Computed values

We ran r²SCAN on V8O (I4/mmm) and found that its bulk modulus K is 216 GPa.
When ZrGeTe4 (Cmc21) is calculated with r²SCAN+D4, the bulk modulus K is 25 GPa.
When copper zinc tin sulfide (Cu2ZnSnS4) (Pc) is calculated with r²SCAN, the bulk modulus K is 76 GPa. Experiment gives Cu2ZnSnS4 (ordered kesterite, I-4) a bulk modulus of 74 GPa (300 K, high-pressure powder XRD).
We ran r²SCAN on HfMn2Ga5 (I4/mmm) and found that its bulk modulus K is 99 GPa.